DFT results

Q: What does r2SCAN meta-GGA give for HoNbO4 in C2/c (remark: without LO-TO splitting)?
A: The highest zone-center phonon frequency is 813 cm-1.
Measurements on it find a highest zone-centre phonon of 814 cm⁻¹ (fergusonite, monoclinic, powder, Raman).

Task: estimate the r2SCAN meta-GGA result for Ca4S5Sr in C2/m, no. 12 (remark: without LO-TO splitting).
Answer: highest zone-center phonon frequency 282 cm-1

Task: estimate the r2SCAN meta-GGA result for CuMg5O6 in C2/m (remark: without LO-TO splitting).
Answer: highest zone-center phonon frequency 577 cm-1

Q: What does r2SCAN meta-GGA give for CdF6Rh in R-3, no. 148 (remark: without LO-TO splitting)?
A: The highest zone-center phonon frequency is 605 cm-1.

Q: What does r2SCAN meta-GGA give for GaO6PdTe in C2/c, no. 15 (remark: without LO-TO splitting)?
A: The highest zone-center phonon frequency is 697 cm-1.

Q: What does r2SCAN meta-GGA give for FeAl2B2 in P4/mbm (remark: without LO-TO splitting)?
A: The highest zone-center phonon frequency is 852 cm-1.

Task: estimate the r2SCAN meta-GGA result for B2Ho2Na2O10Te in P2_1/c, no. 14 (remark: without LO-TO splitting).
Answer: highest zone-center phonon frequency 1379 cm-1

Task: estimate the r2SCAN+rVV10 result for AgCsO in I4/mmm, no. 139 (remark: without LO-TO splitting).
Answer: highest zone-center phonon frequency 504 cm-1

Q: What does r2SCAN meta-GGA give for BaSrLaBiO6 in P-1 (remark: without LO-TO splitting)?
A: The highest zone-center phonon frequency is 633 cm-1.

Q: What does r2SCAN meta-GGA give for Bi3ClO4 in C2/c, no. 15 (remark: without LO-TO splitting)?
A: The highest zone-center phonon frequency is 653 cm-1.

Q: What does r2SCAN+U+rVV10 give for CoMnS2 in P-4m2 (remark: without LO-TO splitting)?
A: The highest zone-center phonon frequency is 319 cm-1.

Q: What does r2SCAN meta-GGA give for scheelite-type BaMoO4 in I41/a (remark: without LO-TO splitting)?
A: The highest zone-center phonon frequency is 908 cm-1.
In experiments on BaMoO4 (I41/a), the highest zone-centre phonon is 892 cm⁻¹ (spontaneous Raman).